First-principles data

| Formula | Space group | Case | Method | Average volume per atom [Å^3/atom] | observed |
|---|---|---|---|---|---|
| WAs2 | Pa-3 | - | OFR2 | 19.5 | - |
| NiAuO2 | C2/c | - | CHGNet 0.3.0 (machine-learned potential) | 12.1 | - |
| L12 Ru3Nb | - | -1.2% uniaxial strain along [110] | PBEsol | 14.2 | - |
| PdFe3Ir3 | Cmcm | - | r2SCAN | 13.6 | - |
| AlTa3 | P4/mmm | - | r2SCAN | 17.4 | - |
| MoO3 | Cmcm | - | rev-vdW-DF2 | 12.7 | MoO3 (Pnma): volume = 12.68 Å³/atom (diffraction) |
| In2Te3 | Cmc21 | +0.5% biaxial strain in the (001) plane | PET-MAD-S 1.6+D3(BJ) (machine-learned potential) | 33.8 | unstrained In2Te3 (F-43m): volume = 35.18 Å³/atom (diffraction) |
| In3NiCo2 | I4/mmm | I4/mmm order with 67% unlike pairs | MACE-MPA-0 (machine-learned potential) | 15.4 | - |
| Bi3SbSe2Te4 | Pm | - | r2SCAN+rVV10 | 32.6 | - |
| Ir2Ti2SiGe | P2_1/m | at 8 GPa | PET-OMat-S (machine-learned potential) | 14.5 | - |
| TaTi3C2N2 | R-3m | - | GFN1-xTB (tight binding) | 9.1 | - |
| CuLuSb2 | P4/nmm | - | SevenNet-0 (machine-learned potential) | 22.2 | - |
| MoTi2Ge2 | P4/mbm | - | AM05 | 15.3 | - |
| SnBa2Te3 | P-3m1 | - | PBEsol | 38.4 | - |
| ZnAu5Ag4 | P2/m | +1% uniaxial strain along [100] | PET-MAD-S 1.6 (machine-learned potential) | 17.3 | - |
| W5Mo4 | P-3m1 | - | PET-OMAD-S (machine-learned potential) | 15.5 | - |